Calculated properties

RuPt (P4/mmm, #123), applied [100]–[001] shear of +1.8% by optB88-vdW → electronic density of states near the Fermi level (within about 0.2 eV) 1.457 states/eV per atom, Fermi velocity averaged over the Fermi surface 4.511 10⁵ m/s, elastic strain energy 2.932 meV atom⁻¹, tangential stress 3.427 GPa
famatinite-type In3GaAs4 by DFT-r2SCAN → atomic volume 27.0 A^3/atom
Mg2Ni3As (R-3m, #166) by DFT-PBEsol (remark: without LO-TO splitting) → highest-frequency Γ mode without LO–TO splitting 356 cm-1
Rb2AgIrCl6 (P-3m1) by SCAN (remark: doubtful: it includes the strain energy of another functional's geometry) → E_form -1.31 eV/atom
FrCsAgGaCl6 (F-43m, #216), in the FrCsAgInCl6 lattice by DFT-PBEsol (remark: doubtful) → average high-frequency dielectric constant 4.006, static refractive index n(0) averaged over directions 2.002
Ba2HfS4 (I4/mmm), -2.25% biaxial strain in the (001) plane by DFT-PBEsol (remark: doubtful) → average high-frequency dielectric constant 7.740, static refractive index n(0) averaged over directions 2.782
NbIr (P4/mmm, #123), uniaxially strained by -1.5% along [100], zero transverse strain by DFT-PBEsol → electronic density of states near the Fermi level (within about 0.2 eV) 0.809 states/eV per atom, Fermi velocity averaged over the Fermi surface 6.274 10⁵ m/s, elastic strain energy 6.092 meV atom⁻¹, uniaxial stress (+ tensile, − compressive) -7.659 GPa
V2CGe (P63/mmc) by DFT-r2SCAN → bulk resistivity at room temperature 29.3 μΩ-cm [measured: resistivity = 21 μΩ cm (295 K)]